DFT results

When intermetallic CeSn3 (#221) is calculated with PBE+D3, the spin contribution to the Ce magnetic moment is 0.57 Bohr magnetons.
When beta-digallium triselenide (#9) is calculated with HSE06, the average volume per atom is 25.5 Å³/atom. When it is measured, the volume is 24.56 Å³/atom (diffraction).
When palmierite-type barium orthovanadate is calculated with r2SCAN (remark: the highest polar mode's), the ω_TO(Γ) is 873 cm^-1.
When spinel Cr2ZnSe4 is calculated with vdW-DF2, the E_form is -0.63 eV/atom.